compound; symmetry; case; measured; functional; computed energy band gap [eV]
Ta2CrOs; #123; -; -; optB86b-vdW; 0.00
WMoS4; #8; -; WMoS4 (alloy, P63/mmc): band gap 1.4 eV (photoluminescence at ambient conditions); HSE06+D3(BJ); 1.46
MoAg; R-3m; -; -; TPSS; 0.00
molybdenum diselenide (MoSe2); #187; at 2 GPa; MoSe2 (2H, P63/mmc) at ambient pressure: band gap 1.1 eV (indirect, bulk); DD-PBE0; 1.16